First-principles data

According to DFT (r2SCAN), AlN (F-43m) (-1% biaxial strain in the (111) plane) (remark: without LO-TO splitting) has a maximum zone-center phonon frequency (no LO-TO splitting) of 683 cm⁻¹. Measurements on AlN (F-43m) find a highest zone-centre phonon of 646 cm⁻¹ (film, infrared spectroscopic ellipsometry).

At the MACE-MPA-0 (machine-learned potential) level, IrPtGeSi (Pm) (remark: without LO-TO splitting) shows a maximum zone-center phonon frequency (no LO-TO splitting) of 368 cm⁻¹.

According to DFT (r2SCAN), CdZn2Te3 (P6_3mc) (remark: without LO-TO splitting) has a maximum zone-center phonon frequency (no LO-TO splitting) of 196 cm⁻¹.

At the DFT (PBE) level, 3C-SiC (-1% axial strain in the [001] direction) (remark: without LO-TO splitting) shows a maximum zone-center phonon frequency (no LO-TO splitting) of 780 cm⁻¹. Experimentally, unstrained SiC (3C (zinc blende), F-43m) has a highest zone-centre phonon of 797.5 cm⁻¹ (292 K, FTIR reflectance).

At the EAM (force field) level, NiMo (Pm-3m) (remark: without LO-TO splitting) shows a maximum zone-center phonon frequency (no LO-TO splitting) of 232 cm⁻¹.

According to SevenNet-l3i5 (machine-learned potential), ZrVN2 (P-3m1) ((0001)-plane biaxial strain: -4.5%) (remark: without LO-TO splitting) has a maximum zone-center phonon frequency (no LO-TO splitting) of 550 cm⁻¹.

At the DFT (PBE) level, SrHF (F-43m) (on the lattice of BaHF) (remark: doubtful; without LO-TO splitting) shows a maximum zone-center phonon frequency (no LO-TO splitting) of 549 cm⁻¹.

According to PBE+D3(BJ), ordered MoS0.5Se1.5 (P3m1) ((0001)-plane biaxial strain: +1.5%) (remark: without LO-TO splitting) has a maximum zone-center phonon frequency (no LO-TO splitting) of 425 cm⁻¹.

At the DFT (PBEsol) level, NaBiS2 (R-3m) (at p = 1.5 GPa) (remark: without LO-TO splitting) shows a maximum zone-center phonon frequency (no LO-TO splitting) of 259 cm⁻¹.

According to DFT (PBE), 2H delafossite CuGaO2 (remark: without LO-TO splitting) has a maximum zone-center phonon frequency (no LO-TO splitting) of 717 cm⁻¹. Experiment gives CuGaO2 (rhombohedral delafossite, R-3m) a highest zone-centre phonon of 729 cm⁻¹ (Raman spectroscopy).

At the PET-OMat-S (machine-learned potential) level, Hf5NbCN5 (P3m1) (remark: without LO-TO splitting) shows a maximum zone-center phonon frequency (no LO-TO splitting) of 615 cm⁻¹.

According to DFT (PBEsol), Ga7AlBi8 (P-4m2) (remark: without LO-TO splitting) has a maximum zone-center phonon frequency (no LO-TO splitting) of 291 cm⁻¹.

At the PET-OMat-S (machine-learned potential) level, ordered InSb0.25P0.75 (P-43m) (biaxially strained by +2.4% in the (001) plane, cell otherwise fixed) (remark: without LO-TO splitting) shows a maximum zone-center phonon frequency (no LO-TO splitting) of 264 cm⁻¹.

According to SevenNet-0 (machine-learned potential), BaCdPb2 (Amm2) (remark: doubtful: it relaxed to a cell whose proportions differ from the given one's by over 8%; without LO-TO splitting) has a maximum zone-center phonon frequency (no LO-TO splitting) of 104 cm⁻¹.

At the SevenNet-l3i5 (machine-learned potential) level, ZrLiSiAs (P4/nmm) (remark: without LO-TO splitting) shows a maximum zone-center phonon frequency (no LO-TO splitting) of 400 cm⁻¹.

At the PBEsol+D3(BJ) level, KNbO3 (P4mm) (remark: without LO-TO splitting) shows a maximum zone-center phonon frequency (no LO-TO splitting) of 578 cm⁻¹. Experiment gives KNbO3 (orthorhombic perovskite, Amm2) a highest zone-centre phonon of 600 cm⁻¹ (ceramic, 300 K, Raman).

At the PET-MAD-S 1.6 (machine-learned potential) level, ordered ZnSe0.5Te0.5 (R-3m) (remark: without LO-TO splitting) shows a maximum zone-center phonon frequency (no LO-TO splitting) of 166 cm⁻¹.

According to PET-OMat-S (machine-learned potential), a sheet of SnSeTe (on the lattice of WSeTe) (remark: without LO-TO splitting) has a maximum zone-center phonon frequency (no LO-TO splitting) of 169 cm⁻¹.

At the PET-OMat-S (machine-learned potential) level, L12 ScAl3 (Pm-3m) (-0.75% biaxial strain in the (001) plane) (remark: without LO-TO splitting) shows a maximum zone-center phonon frequency (no LO-TO splitting) of 338 cm⁻¹.

According to DFT (PBEsol), wurtzite GaN (uniaxially strained by +1.5% along [11-20], zero transverse strain) (remark: without LO-TO splitting) has a maximum zone-center phonon frequency (no LO-TO splitting) of 667 cm⁻¹. Experiment gives unstrained GaN (P63mc) a highest zone-centre phonon of 692 cm⁻¹ (300 K, inelastic x-ray scattering).

At the PET-OMAD-S (machine-learned potential) level, ordered Ga0.5Al0.5Sb (R3m) (remark: without LO-TO splitting) shows a maximum zone-center phonon frequency (no LO-TO splitting) of 315 cm⁻¹.

At the DFT (r2SCAN) level, Th2SbO2I (P4mm) (remark: doubtful: it relaxed to a cell whose proportions differ from the given one's by over 8%; without LO-TO splitting) shows a maximum zone-center phonon frequency (no LO-TO splitting) of 434 cm⁻¹.

At the PET-OMat-S (machine-learned potential) level, ordered Ga0.5Al0.5As (P3m1) ((0001)-plane biaxial strain: -0.8%) (remark: without LO-TO splitting) shows a maximum zone-center phonon frequency (no LO-TO splitting) of 351 cm⁻¹.

According to PET-MAD-S 1.6 (machine-learned potential), BaSb2 (P6/mmm) (remark: without LO-TO splitting) has a maximum zone-center phonon frequency (no LO-TO splitting) of 103 cm⁻¹.